DFT results

Q: What does HSE06 give for Ge5Sn [Imm2, #44]?
A: The formation energy from the elements is 0.0 eV atom⁻¹.

Q: What does r2SCAN give for α′-Ga2S3 [Cc, #9] (at 8 GPa) (remark: doubtful: two programs disagree under PBEsol)?
A: The average nearest-neighbor distance is 2.209 Å, the shortest Ga nearest-neighbour distance is 2.171 Å and the largest Ga–ligand distance in the first coordination shell is 2.286 Å.

Q: What does PBEsol give for Cu3Pt2Y [Imm2, #44] (remark: without LO-TO splitting)?
A: The ω_max(Γ) is 319 cm⁻¹.

Q: What does PET-OMat-S (machine-learned potential) give for NiPd5 [Cmmm, #65]?
A: The G_VRH is 45.87 GPa, the Hill Young's modulus E_H is 125.5 GPa, the polycrystalline Poisson's ratio ν (Hill average) is 0.368, the longitudinal wave speed c_L in a polycrystal is 4.440 km s⁻¹, the polycrystalline transverse sound velocity is 2.027 km s⁻¹ and the Debye characteristic temperature from elastic data is 278.0 K.

Q: What does HSE06 give for Zn3CdS4 [P-43m]?
A: The theoretical electronic band gap is 2.9 eV.
In the lab, Cd0.25Zn0.75S (alloy, P63mc) shows a band gap of 3.2 eV (film, optical absorption).

Q: What does r2SCAN give for RbCdClBr2 [P21/m]?
A: The volume is 33 A^3/atom.

Q: What does PET-OMAD-S (machine-learned potential) give for BeZnCdS2Se [P21]?
A: The formation energy from the elements is -0.8 eV atom⁻¹.

Task: estimate the LDA result for CoGeNiSi [Pmn21, #31] (in the IrNiGeSi lattice) (remark: doubtful).
Answer: average DOS within approximately ±0.2 eV of the Fermi level 0.385 states/eV per atom